Simulation summary

Within SCAN, GaAlN2 (space group P4/mmm) (-1.6% biaxial strain in the (001) plane) is found to have a volume of 8.7 Å³/atom. Within GGA-PBEsol, ferroelectric LiNbO3 (space group R3c, no. 161) (under biaxial strain of -1.5% in the (11-20) plane) is found to have a volume of 10.3 Å³/atom. When unstrained LiNbO3 (R3c) is measured, the volume is 10.62 Å³/atom (293 K, diffraction).